Calculated properties

orthorhombic WP$_{2}$, neutral vacancy on the phosphorus sublattice (4-fold site), 36-atom supercell by WC → density of states within about 0.4 eV of the Fermi energy 0.329 states/eV per atom
SnAlN$_{2}$Br (100) [I-4m2, No. 119], 7.4 Å thick film by DFT (LDA) (remark: doubtful: it includes the strain energy of another functional's geometry) → surface energy per unit area 0.88 J/m²
InNi$_{2}$YLu [Amm2, No. 38] by MACE-MPA-0 (machine-learned potential) (remark: without LO-TO splitting) → top zone-centre optical mode 200 cm-1
Sb$_{2}$Te$_{3}$ [R-3m, No. 166], 2D slab, 1-layer by PBE+D3 → IP 4.04 eV
rutile SnO$_{2}$ (001) [P4$_{2}$/mnm, No. 136], 6.4 Å thick film by DFT (PBEsol) → electron affinity (EA) 6.11 eV; vs measured: SnO2 (P42/mnm): electron affinity 4.9 eV
Hg$_{2}$MgN$_{2}$ [P-3m1, No. 164], neutral vacancy on the mercury sublattice, 35-atom supercell by PBE+D3 → density of states within about 0.4 eV of the Fermi energy 0.492 states/eV per atom
ordered In$_{0.5}$Ga$_{0.5}$ [Pm-3m, No. 221], aluminum incorporated on the gallium sublattice, substitution level 1/16 by DFT (r2SCAN) (remark: doubtful) → density of states within about 0.4 eV of the Fermi energy 0.465 states/eV per atom
ZnSrNF (100) [P4/nmm, No. 129], 5.5 Å thick film by HSE06@PBE → theoretical lowest direct band-gap energy E$_{dir}$ 1.809 eV
ordered Sc$_{0.5}$Ga$_{0.5}$N (11-20) [P3m1, No. 156], 5.1 Å thick film by PET-OMat-S (machine-learned potential) → surface energy per unit area 1.41 J/m²
cubic SbNa3 [Fm-3m], (110) surface, 5.3 Å film by DFT (PBE) → IP 2.99 eV; vs measured: SbNa3 (P63/mmc): ionisation energy 3.1 eV (film, effective photoemission threshold of photocathode)
SnSSe [P6$_{3}$mc, No. 186], 2D slab, thickness of 4 layers by PBE+D3(BJ) (remark: doubtful) → electron affinity (EA) 5.88 eV
MoO$_{3}$-II, 2D slab, thickness of 2 layers by HSEsol → theoretical lowest direct band-gap energy E$_{dir}$ 3.866 eV; vs measured: MoO3 (orthorhombic alpha-MoO3, Pnma): smallest direct gap 3.2 eV (nanostructure, diffuse reflectance spectroscopy)